Calculated properties

Compound & Symmetry & Case & Theory & Remark & Result & lab value \\
\hline
CoIr5Si3 & I-4m2 & - & PET-OMat-S (machine-learned potential) & - & cell volume per atom 15 Å3/atom & - \\
tetragonal SrCaAu2F8 & I422 & - & DFT (PBEsol) & doubtful: a missing or small moment may come from starting with too little spin, or none & electronic density of states near the Fermi level (within about 0.4 eV) 0.434 states/eV per atom & - \\
trigonal Ir3AgCu2 & P3m1 & - & MACE-MPA-0 (machine-learned potential) & - & E_form 0.2 eV per atom & - \\
orthorhombic Cu2GeS3 & Imm2 & at 5 GPa & PET-OMAD-S (machine-learned potential) & - & cell volume per atom 17 Å3/atom & - \\
trigonal Hf3ZrC2Te2 & P3m1 & - & MS-B86bl & - & electronic density of states near the Fermi level (within about 0.2 eV) 0.223 states/eV per atom & - \\
monoclinic RhCoRu2Ni2 & Cm & at 16 GPa & hybrid DFT (HSE06) & doubtful: the cell isn't fully relaxed & cell volume per atom 12 Å3/atom & - \\
rhombohedral Sr4N2FBr & R-3m & - & DFT (r2SCAN) & - & electron band mass 0.37 m_e & - \\
TiW2AlC2 & P63/mmc & - & DFT (PBEsol) & - & electronic density of states near the Fermi level (within about 0.4 eV) 0.408 states/eV per atom & - \\
rhombohedral Au2Ag3 & R-3m & - & DFT (PBEsol) & - & cell volume per atom 17 Å3/atom & - \\
high quartz (SiO2) & - & +2.4% uniaxial strain along [0001] & DFT (r2SCAN) & - & cell volume per atom 14 Å3/atom & unstrained SiO2 (P6222): volume 13.23 Å³/atom (diffraction) \\
Sn5S4Se6 & P3m1 & - & rev-vdW-DF2 & - & cell volume per atom 25 Å3/atom & - \\
Kr & Fm-3m & at 1.5 GPa & Hartree-Fock & - & computed direct gap E_g,dir 15.94 eV & Kr (solid, Fm-3m) at ambient pressure: band gap 11.6 eV (single crystal) \\
NbCr2Se5S & Cm & +1% uniaxial strain along [010], other dimensions held & hybrid DFT (HSE06) & - & computed energy gap 0.0 eV & - \\
hexagonal SnSiO4 & P63 & - & RS-DDH & - & computed energy gap 7.3 eV & - \\
tetragonal Ba4Bi2S & I4/mmm & - & vdW-DF-cx & without LO-TO splitting & maximum zone-center phonon frequency (no LO-TO splitting) 287 1/cm & - \\
orthorhombic MnFe5CoNi & Immm & - & DFT (r2SCAN) & - & electronic density of states near the Fermi level (within about 0.2 eV) 0.569 states/eV per atom; spin polarization around the Fermi energy -40.65 %; largest local spin magnetic moment μ_spin 2.800 μB & - \\